Calculated properties

| formula | symmetry | observed | functional | volume [Å3/atom] |
|---|---|---|---|---|
| InNb₈Se₇Ta₈ | P4mm | - | r²SCAN+rVV10 | 18.6 |
| Na17CaMg18IrBi17 | P4mm | - | r²SCAN+rVV10 | 27.9 |
| Ge₃NiPr | I4mm | - | LDA | 17.7 |
| CdMgSSe | P3m1 | - | r²SCAN+rVV10 | 25.4 |
| MgMoO₄ | P1̄ | MgMoO4 (C2/m): volume 13.23 Å³/atom (293 K, diffraction) | r²SCAN | 13.1 |
| Mo₃NiPt₂ | Cmmm | - | r²SCAN | 14.5 |
| O₆SrTa₂ | P3̄1m | O6SrTa2 (Pnma): volume 13.12 Å³/atom (diffraction) | r²SCANh | 14.4 |
| CsTb3Ni2Cu6Si6As2 | P-4m2 | - | r²SCAN | 17.4 |
| AgCuMgSiTe3Se | P1 | - | r²SCAN+rVV10 | 27.4 |
| Ga₂O₅Si | Pnnm | - | optB86b-vdW | 11.9 |
| Ga₂S₃ | Cmc2₁ | Ga2S3 (Cc): volume 21.34 Å³/atom (294 K, diffraction) | r²SCAN+rVV10 | 26.1 |
| AsLiSeSr₂ | P6₃/mmc | - | r²SCAN+rVV10 | 26.3 |
| CdO₄U | P2₁/c | CdO4U (Cmmm): volume 14.09 Å³/atom (diffraction) | r²SCANh | 14.5 |
| Ag₂Al₂CGa | P3̄m1 | - | r²SCAN | 14.7 |
| V₃W | Fm3̄m | - | r²SCAN | 14.0 |
| Ge₃Hf₂Sb₂TeZr | P4/nmm | - | r²SCAN+rVV10 | 20.8 |